MnWO4 in P2/c | DFT-PBEsol (remark: the highest of several in any direction) | ω_LO(Γ): 784 cm⁻¹
Ru3Ba4O10 in Cmce, #64 | RPBE | spin magnetic moment μ_S on the ruthenium atom: 0.89 Bohr magnetons [measured: ordered moment 1 μB (for Ru, roughly, the largest, on the Ru at the trimers' ends)]
Tl3PS4 in Pnma | optB86b-vdW | volume per atom: 26.7 Å³ per atom [measured: volume 26.53 Å³/atom (diffraction)]
Tl2O in R-3m, #166 | MS2 | ΔE_f: -0.52 eV/atom [measured: formation enthalpy -41.9 kcal/mol (298 K)]
HoCoO3 in Pnma | vdW-DF-cx | ΔE_f: -2.49 eV/atom
tetragonal CsO2 in I4/mmm, #139 | BLYP | spin magnetic moment μ_S on the oxygen atom: 0.32 Bohr magnetons
double perovskite FeNaCs2Cl6 | AM05 | volume per atom: 28.4 Å³ per atom [measured: volume 27.64 Å³/atom (300 K, diffraction)]
alpha-ThSi2-type LaSi2 | DFT-HSE06 | theoretical band gap: 0.00 eV [measured: band gap 0 eV (tetragonal, a metal, no gap)]
YbVO4 in I41/amd | HSE06+D3 | lattice parameter along the a axis: 6.995 angstrom | lattice parameter c: 6.192 angstrom [measured: a = 7.043, c = 6.247 Å]
farringtonite Mg3P2O8 in P21/c, #14 | revPBE | ΔE_f: -2.48 eV/atom [measured: formation enthalpy -3780.7 kJ/mol (298 K)]
Cs2W3O12Te in P63, #173 | DFT (LDA) (remark: of the electrons alone, at long wavelengths) | refr. index: 2.19 | n_max − n_min: 0.137
Eu2O6S in C2/c, #15 | PBE0 | θ_D: 394 K [measured: Debye temperature 360 K (powder, calorimetric, common value for Y, La and Eu compounds, +/-50 K, heat-pulse calorimetry)]
Fe2SrAs2 in I4/mmm, #139 | PBE0 (remark: in its own antiferromagnetic order) | magnetization M: 0.00 μB per atom
Th2S3 in Pnma, #62 | DFT-HSE06 | volume per atom: 23.2 Å³ per atom [measured: volume 23.61 Å³/atom (diffraction)]
orthorhombic I | DFT-PBE (remark: it relaxed far from the starting structure) | lattice parameter along the a axis: 9.134 angstrom | b-axis length: 4.615 angstrom | lattice parameter c: 9.827 angstrom [measured: a = 7.27, b = 4.79, c = 9.793 Å (diffraction, on the paper's own axes)]
Ni2TiIn in Fm-3m | DFT-HSE06 | volume per atom: 13.9 Å³ per atom